{"compound": "Al5CuHf2", "space_group": "P4/mmm, tetragonal", "method": "r2SCAN", "phonon-limited resistivity at 300 K [μΩ cm]": 9.2}
{"compound": "Sc2OsIn", "space_group": "P4/mmm", "method": "r2SCAN", "phonon-limited resistivity at 300 K [μΩ cm]": 14.4}
{"compound": "Ta2TiC2", "space_group": "R-3m, rhombohedral", "method": "PBEsol", "phonon-limited resistivity at 300 K [μΩ cm]": 16.2}
{"compound": "LuScRh2", "space_group": "Fm-3m", "method": "r2SCAN", "phonon-limited resistivity at 300 K [μΩ cm]": 3.5}
{"compound": "L21 AlZrCu2", "method": "PBEsol", "phonon-limited resistivity at 300 K [μΩ cm]": 17.4}
{"compound": "NbYB4", "space_group": "P6/mmm, hexagonal", "method": "PBEsol", "phonon-limited resistivity at 300 K [μΩ cm]": 7.7}
{"compound": "Tl2LiNa2", "space_group": "I4/mmm, tetragonal", "method": "PBEsol", "phonon-limited resistivity at 300 K [μΩ cm]": 16.9}
{"compound": "Os2TaMg", "space_group": "Fm-3m, cubic", "method": "r2SCAN", "phonon-limited resistivity at 300 K [μΩ cm]": 15.6}
{"compound": "PtKC6Sb2", "space_group": "P3m1, trigonal", "method": "PBEsol", "phonon-limited resistivity at 300 K [μΩ cm]": 24.4}
{"compound": "Pt2Li2B", "space_group": "Pbam, orthorhombic", "method": "r2SCAN", "phonon-limited resistivity at 300 K [μΩ cm]": 12.8}
{"compound": "1T-hafnium(IV) telluride", "method": "PBEsol", "phonon-limited resistivity at 300 K [μΩ cm]": 61.3}
{"compound": "L12 Al3Lu", "method": "PBEsol", "phonon-limited resistivity at 300 K [μΩ cm]": 7.4}
{"compound": "Cu2La2I", "space_group": "P-6m2, hexagonal", "method": "PBEsol", "phonon-limited resistivity at 300 K [μΩ cm]": 81.0}
{"compound": "C14 SrMg2", "space_group": "P63/mmc", "method": "r2SCAN", "phonon-limited resistivity at 300 K [μΩ cm]": 22.7}
{"compound": "SnHf2N MAX phase", "method": "r2SCAN", "phonon-limited resistivity at 300 K [μΩ cm]": 18.0}
{"compound": "Ac2YLaSb2", "space_group": "P-4m2, tetragonal", "method": "r2SCAN", "phonon-limited resistivity at 300 K [μΩ cm]": 136.0}
{"compound": "RhTe2", "space_group": "Pnma", "method": "r2SCAN", "phonon-limited resistivity at 300 K [μΩ cm]": 60.2}
{"compound": "Pd5ScH4", "space_group": "Cmmm, orthorhombic", "method": "PBEsol", "phonon-limited resistivity at 300 K [μΩ cm]": 41.7}
{"compound": "InCdNi3S2", "space_group": "R-3m, rhombohedral", "method": "PBEsol", "phonon-limited resistivity at 300 K [μΩ cm]": 21.9}
{"compound": "LuIn2", "space_group": "P6/mmm", "method": "PBEsol", "phonon-limited resistivity at 300 K [μΩ cm]": 24.8}
{"compound": "Ir2LaSi2", "space_group": "I4/mmm, tetragonal", "method": "PBEsol", "phonon-limited resistivity at 300 K [μΩ cm]": 21.9}
{"compound": "MoHfB2", "space_group": "Amm2, orthorhombic", "method": "PBEsol", "phonon-limited resistivity at 300 K [μΩ cm]": 16.0}
{"compound": "Zn2LaP2", "space_group": "P-3m1, trigonal", "method": "r2SCAN", "phonon-limited resistivity at 300 K [μΩ cm]": 49.5}
{"compound": "In5YbK", "space_group": "P4/mmm, tetragonal", "method": "PBEsol", "phonon-limited resistivity at 300 K [μΩ cm]": 25.7}
{"compound": "CuNiLaGe2", "space_group": "I-4m2, tetragonal", "method": "PBEsol", "phonon-limited resistivity at 300 K [μΩ cm]": 16.3}
{"compound": "Al2Cu2Yb", "space_group": "I4/mmm, tetragonal", "method": "r2SCAN", "phonon-limited resistivity at 300 K [μΩ cm]": 8.9}
{"compound": "AlZnNiSc", "space_group": "F-43m, cubic", "method": "PBEsol", "phonon-limited resistivity at 300 K [μΩ cm]": 24.5}
{"compound": "Pd2SrAs2", "space_group": "I4/mmm, tetragonal", "method": "PBEsol", "phonon-limited resistivity at 300 K [μΩ cm]": 28.4, "measured": "resistivity 20 μΩ cm (in the basal plane, 300 K, four-probe ac)"}
{"compound": "ThB6", "space_group": "Pm-3m", "method": "r2SCAN", "phonon-limited resistivity at 300 K [μΩ cm]": 6.7}
{"compound": "GaY2I2", "space_group": "P-3m1, trigonal", "method": "PBEsol", "phonon-limited resistivity at 300 K [μΩ cm]": 83.5}
{"compound": "IrLaGe2", "space_group": "Cmcm, orthorhombic", "method": "r2SCAN", "phonon-limited resistivity at 300 K [μΩ cm]": 32.8}
{"compound": "Ti3B4C", "space_group": "R-3m, rhombohedral", "method": "r2SCAN", "phonon-limited resistivity at 300 K [μΩ cm]": 6.7}